Crystal, Space group, Case, Functional, Remark, Result, measured
ScPdNi4, F-43m, -, LDA, doubtful: it includes the strain energy of another functional's geometry, formation energy -0.40 eV/atom, -
orthorhombic BaMgN12, "F222, #22", -, LDA, -, electron effective mass 0.73 m_e, -
Zn2Hg4STe5, P3m1, -, r2SCAN, -, lowest optical phonon at the zone centre (negative if imaginary) 14.48 cm⁻¹, -
rhombohedral Li4CuBr5, "R3m, #160", -, r2SCAN, -, electron effective mass 0.38 m_e, -
δ′-Ti2N, -, "(100) plane strained biaxially by -3%, remaining dimensions unchanged", GFN1-xTB (tight binding), -, lowest optical phonon at the zone centre (negative if imaginary) 213.7 cm⁻¹, -
rhombohedral Sc2ZnHfO6, "R3, #146", -, PBEsol, without LO-TO splitting, highest zone-center phonon 670 cm-1, -
trigonal ordered In0.5Ga0.25Al0.25P, "P3m1, #156", P = 8 GPa, PET-MAD-S 1.6 (machine-learned potential), without LO-TO splitting, highest zone-center phonon 488 cm-1, -
MgAg2SiTe4, I-4, -, WC, -, electron effective mass 0.10 m_e, -
trigonal K2BaO2, "P-3m1, #164", -, vdW-DF-cx, without LO-TO splitting, highest zone-center phonon 343 cm-1, -
trigonal ordered Cs0.5Na0.5ZnP, "P-3m1, #164", -, mBJ, -, hole mass (harmonic mean over directions) 0.312 m_e, -
cubic MgZnSi, "F-43m, #216", -, AM05, -, formation energy 0.03 eV/atom, -
tetragonal Sc2AlN3, "I4/mmm, #139", -, HSE06, doubtful: two programs disagree under PBEsol, lowest optical phonon at the zone centre (negative if imaginary) 59.81 cm⁻¹, -
1T-VSe2, -, under biaxial strain of +0.8% in the (0001) plane, rVV10, -, lowest optical phonon at the zone centre (negative if imaginary) 134.7 cm⁻¹, -
orthorhombic K2PtSb2, "Cmcm, #63", -, r2SCAN+SOC, -, calculated band gap 0.47 eV, -
orthorhombic ordered In0.2Al0.8Sb0.2As0.8, "Imm2, #44", "(001) plane strained biaxially by +1.5%, remaining dimensions unchanged", r2SCAN, -, "energy relative to the unstrained cell 5.219 meV/atom; mean in-plane stress, positive in tension 2.144 GPa", -
tetragonal La2ScCu, "P4mm, #99", -, SCAN, -, mean Fermi velocity 2.787 10⁵ m/s, -
InAl3SbAs3, P3m1, "+3% biaxial strain in the (10-10) plane, other dimensions held", r2SCAN, -, "energy relative to the unstrained cell 21.47 meV/atom; mean in-plane stress, positive in tension 4.163 GPa", -
monoclinic Sc2CuPdAl2, "C2/m, #12", -, PBEsol, -, lowest optical phonon at the zone centre (negative if imaginary) 98.58 cm⁻¹, -
Na2Cu2ZrSe4, C2/m, -, PBEsol, -, lowest optical phonon at the zone centre (negative if imaginary) 50.22 cm⁻¹, -
trigonal CsYCdCl6, "P312, #149", -, PBE0-1/3, without LO-TO splitting, highest zone-center phonon 261 cm-1, -
orthorhombic ScAgGa, "Amm2, #38", -, MACE-MPA-0 (machine-learned potential), -, volume 18.8 Å³/atom, -
hexagonal LaNi2Ag3, "P6/mmm, #191", -, PBEsol, -, density of states within about 0.2 eV of the Fermi level 0.359 states/eV per atom; shear modulus (Hill average) 48.72 GPa; Young's modulus (Hill average) 128.2 GPa; elastic constant C11 181.0 GPa; elastic constant C12 91.46 GPa; elastic constant C13 75.71 GPa, -
PbMnBr2I2, C2/m, on the lattice of PbCdBr2I2, LDA+U, -, magnetic moment 0.83 μB/atom, -
SrAg2GaZn, Imm2, -, PBEsol, -, formation energy -0.24 eV/atom, -
tetragonal TiNbWAl, "P4mm, #99", P = 5 GPa, HSE06, -, density of states within about 0.2 eV of the Fermi level 0.371 states/eV per atom; mean Fermi velocity 3.116 10⁵ m/s, -
tetragonal Ca4SnTe5, "I4/mmm, #139", -, r2SCAN, -, electron effective mass 0.15 m_e, -
marcasite FeS2, Pnnm, at 2 GPa, mBEEF, -, volume 13.3 Å³/atom, FeS2 (Pnnm) at ambient pressure: volume 13.61 Å³/atom (diffraction)
orthorhombic ordered Sn0.125Si0.875, "Pmm2, #25", P = 0.5 GPa, r2SCAN, -, volume 21.5 Å³/atom, -
tetragonal ordered Sc0.8Ga0.2N, "I4/m, #87", -, HSE06, -, calculated smallest direct gap 2.434 eV, -
rhombohedral BN, -, P = 1 GPa, HSE06+BSE, -, binding energy of the lowest direct exciton 0.802 eV; energy of the lowest bright exciton 5.222 eV; refractive index at 589 nm with excitons 2.211, "BN (hexagonal, P63/mmc) at ambient pressure: exciton binding energy 130 meV; BN (phase not stated) at ambient pressure: refractive index 2.117 (at 589 nm, 4-coordinate polymorph)"
tetragonal NbPd2Pt, "P4/mmm, #123", -, HSE06, -, volume 15.3 Å³/atom, -
tetragonal ScTiPd4Al2, "P4/mmm, #123", -, r2SCAN, -, formation energy -0.89 eV/atom, -